Calculations on BN in P6_3/mmc with r2SCAN+rVV10 yield an average volume per atom of 9 Å³/atom. Measurements on it find a volume of 9.04 Å³/atom (diffraction).

With r2SCAN meta-GGA, we obtain for ErNi2P2 (erbium nickel phosphide) in I4/mmm (remark: 4f moments left out) a net magnetization of 0.0 μB per atom.

With DFT (PBE), we obtain for LaB2 (lanthanum boride) in P6/mmm a heat of formation of -0.2 eV per atom.

Calculations on ZnAl2Se3S in R-3m with r2SCAN+rVV10 yield a heat of formation of -1.0 eV per atom.

With HSE06 hybrid DFT, we obtain for NaYPo2 in I41/amd a calculated E_gap of 1.4 eV.

Calculations on a (001) slab of ThCr2Si2-type BaRh2As2 with DFT (PBE) yield a WF of 1.5 eV.

With DFT (PBEsol), we obtain for Ga3InAs4 strained by +2% a mixing energy relative to the binary end members of 17.3 meV/atom.

With r2SCAN+rVV10, we obtain for EuCu2Te2 in P-3m1 a calculated density of 7.31 g/cm3, an E_hull (compound itself excluded from the hull) of 77 meV/atom and a cohesive energy E_c of 3.89 eV per atom.

Calculations on a (11-21) slab of intermetallic TbNiZn in P-62m (no spin) with r2SCAN meta-GGA yield a surface formation energy of 1.3 J m⁻².

Calculations on K2MgCl4 (potassium magnesium chloride) in I4/mmm with r2SCAN meta-GGA yield an average volume per atom of 27 Å³/atom.

Calculations on LaZrSb (lanthanum zirconium antimonide) in P4/nmm with DFT (PBE) yield a heat of formation of -0.8 eV per atom.

With r2SCAN+rVV10, we obtain for a (001) slab of HfMoS (hafnium molybdenum sulfide) in P4/nmm a surface formation energy of 0.3 J m⁻².

Calculations on TlAlF6 (thallium aluminum fluoride) in P2_1/c with HSE06 hybrid DFT yield a calculated smallest direct band-gap energy E_g,dir of 5.39 eV.

With r2SCAN meta-GGA, we obtain for NaVTeO5 in P2_1/c an energy gain on self-trapping of an excess electron of 1.06 eV, an electron polaron level depth (E_CBM − ε_pol) of 2.33 eV and an energy level below the CBM of an electron self-trapped on V of 2.33 eV.

With VASP (RPBE), we obtain for Au3Ag/Au(111) at 180 °C and 100 Pa a lowest exchange energy E_ex with the second layer of -0.18 eV, a ΔE‡(O + H) of 0.70 eV, a ΔE‡(OH + H) of 0.33 eV and a log₁₀ of the cleaning time t_clean in s of 6.86.

Calculations on the H2N–Si–O–Si(O)–F dimer under +0.5% strain with VASP (PBE, half hole) yield an O 1s core-level shift of -0.77 eV and a 2p core-level shift (CLS) of the right-hand silicon atom of 2.25 eV.